compound, symmetry, system, functional, mean atomic volume [Å³/atom], observed
BaSr2Zn3O6, "C2, #5", 1.5 GPa, DFT (PBEsol), 15.2, -
SnGe4C7, P3m1, -, HISS, 11.4, -
Au2In2BiSb, "P-4m2, #115", +3% isotropic strain within the (001) plane, HSE06 hybrid DFT, 26.3, -
Hf5Pt3, "P-4m2, #115", -, DFT (PBEsol), 18.2, -
CdHg3Te4, "R3m, #160", 2 GPa, r2SCAN+D3(BJ)-ATM, 33.5, -
BaAu5, "P6/mmm, #191", -, HSE06 hybrid DFT, 22.4, volume = 21.23 Å³/atom (diffraction)
1T-HfSe2, P-3m1, at 1 GPa, SCAN+rVV10, 24.3, -
Rb2NaInF6, Fm-3m, -, r2SCAN meta-GGA, 16.2, -
Nb6CN5, "P-31m, #162", -, HSE12, 10.5, -
BaCa4Cd, "P4/mmm, #123", +3% isotropic strain within the (001) plane, HSE06 hybrid DFT, 42.8, -
Ga2Al5As2Sb5, "R3m, #160", "ε_[0001] = -1.2%, uniaxial", DFT (PBEsol), 27.0, -
IrRu3, P63/mmc, -, SevenNet-l3i5 (machine-learned potential), 14.1, -
Sc2Se3, Pnma, +4.5% biaxial strain in the (001) plane, r2SCAN+rVV10, 22.0, -
YIrAl2, "Cmcm, #63", -, DFT (PBEsol), 18.6, -
3R-tantalum(IV) sulfide, -, +1% isotropic strain within the (0001) plane, r2SCAN+D3(BJ), 19.8, unstrained TaS2 (Fmm2): volume = 35.06 Å³/atom (diffraction)
BeZn4Se2Te3, Cm, at 3 GPa, DFT (PBEsol), 23.2, -
Co2RhNi3Mg6, "Immm, #71", +2% isotropic strain within the (001) plane, r2SCAN meta-GGA, 14.1, -
K4SiGeP4, "I222, #23", "ε_[001] = +2%, uniaxial", r2SCAN meta-GGA, 28.1, -
Hg3ZnSeTe3, "Pmm2, #25", -, GAM, 35.7, -
ScRh2CuB, "P4/mmm, #123", -, DFT-LDA, 12.9, -
mercuric hexafluorosilicate, "R-3, #148", -, r2SCAN meta-GGA, 12.5, -
cubic boron arsenide, "F-43m, #216", "ε_[001] = +1.5%, uniaxial", HSE06 hybrid DFT, 13.7, unstrained BAs (F-43m): volume = 13.63 Å³/atom (diffraction)
CdSiP2, I-42d, +1% biaxial strain in the (100) plane, DFT-LDA, 20.7, -
Ta4CuAg2, "Cmmm, #65", -, DFT (PBEsol), 16.4, -
NiAu3, "P4/mmm, #123", -, PET-OMat-S (machine-learned potential), 16.1, -
In4AlAsSb4, R3m, -, PET-MAD-S 1.6 (machine-learned potential), 32.4, -
In3Ga2As5, "R3m, #160", -, PET-OMat-S (machine-learned potential), 27.4, -
La3YO, "Pm-3m, #221", -, MACE-MPA-0 (machine-learned potential), 27.9, -
BaPd4O8, R-3m, -, r2SCAN meta-GGA, 16.0, -
FrAuSe, Cmcm, -, r2SCAN meta-GGA, 38.7, -
SrCaGe2Se4, "P2/m, #10", -, r2SCAN meta-GGA, 25.7, -
zinc-blende mercuric selenide, "F-43m, #216", -2% isotropic strain within the (111) plane, Stillinger-Weber (force field), 27.5, unstrained HgSe (F-43m): volume = 27.98 Å³/atom (diffraction)